formula & space group & system & theory & remark & computed E$_{g}$ [eV] & experiment \\
\hline
AgAuIn$_{2}$Te$_{8}$ (silver gold indium telluride) & No. 2 & - & DFT-r2SCAN & - & 0.0 & - \\
TaPd$_{5}$Si (tantalum palladium silicide) & No. 123 & - & DFT-HSE06 & - & 0.0 & - \\
Hf$_{2}$PdPtGe$_{2}$ (hafnium palladium platinum germanide) & No. 26 & - & DFT-HSE06 & - & 0.0 & - \\
Nb-Ru-Mo compound Nb$_{4}$Ru$_{2}$Mo$_{3}$ & No. 164 & - & DFT-HSE06 & - & 0.0 & - \\
KRuBi$_{2}$O$_{6}$ (potassium ruthenium bismuth oxide) & No. 146 & - & DFT-HSE06 & doubtful & 0.6 & - \\
Sr-Rh-Fe compound Sr$_{2}$Rh$_{2}$Fe & No. 71 & - & DFT-r2SCAN & not the ground state & 0.0 & - \\
YbScRh$_{2}$Te$_{2}$ (ytterbium scandium rhodium telluride) & No. 115 & +0.5% biaxial strain in the (001) plane & MS2 & 4f levels left out & 0.0 & - \\
Ir2Co8Ni & C2/m & - & DFT-HSE06 & - & 0.0 & - \\
chalcopyrite AgInTe$_{2}$ & - & +1% biaxial strain in the (100) plane, other dimensions held & DFT-HSE06 & - & 0.9 & unstrained AgInTe2 (I-42d): band gap 1.03 eV \\
Ru-Zn-Sn compound Ru$_{4}$Zn$_{3}$Sn & No. 139 & - & DFT (LDA) & - & 0.0 & - \\
CrSi2 & Fddd & +3.38% shear strain between [010] and [100] & TASK & doubtful & 0.2 & unstrained CrSi2 (C40 hexagonal, P6222): band gap 0.35 eV (indirect) \\
ScNb$_{2}$O$_{6}$ (scandium niobium oxide) & No. 14 & - & DFT-PBEsol & - & 0.0 & - \\
MgZn$_{2}$O$_{3}$ (magnesium zinc oxide) & No. 119 & +2% biaxial strain in the (110) plane, other dimensions held & HSE06@PBE & - & 3.1 & MgZn2O3 (alloy, P63mc): band gap 3.99 eV (film, optical transmission) \\
Pd-Au compound Pd$_{3}$Au$_{8}$ & No. 12 & - & DFT (LDA) & - & 0.0 & - \\
Cs2Rb2KCuSb2 & R-3m & +2% biaxial strain in the (10-10) plane, other dimensions held & GW (G0W0@r²SCAN) & - & 1.4 & - \\
Ca-Pd-Al-Ga compound CaPd$_{5}$AlGa & No. 63 & - & DFT-r2SCAN & - & 0.0 & - \\
Ti2Co & I4/mcm & - & LDA (VWN) & - & 0.0 & Ti2Co (Fd-3m): band gap 0 eV (a metal, no gap) \\
C$_{8}$H$_{12}$ & No. 15 & at 4 GPa & rVV10 & - & 5.7 & - \\
Sc$_{4}$NO$_{3}$ & No. 221 & - & vdW-DF-C09 & - & 0.0 & - \\
Y$_{3}$Sc$_{3}$Al$_{2}$N$_{8}$ (yttrium scandium aluminum nitride) & No. 160 & - & DFT-PBEsol & doubtful: the gap is so narrow that the bands may be crossed or inverted & 0.0 & - \\
Rb$_{2}$SrCdSb$_{2}$ (rubidium strontium cadmium antimonide) & No. 115 & on the lattice of Rb2SrCdAs2 & HSEsol & - & 1.4 & - \\
C$_{4}$H$_{6}$Cl$_{10}$Si$_{4}$ & No. 2 & at 2 GPa & HSE06+D3(BJ) & - & 6.4 & - \\
VZrCN & No. 160 & - & optB88-vdW & - & 0.0 & - \\
PbRuO$_{3}$ (lead ruthenium oxide) & No. 62 & at 2 GPa & DFT-HSE06 & - & 0.0 & - \\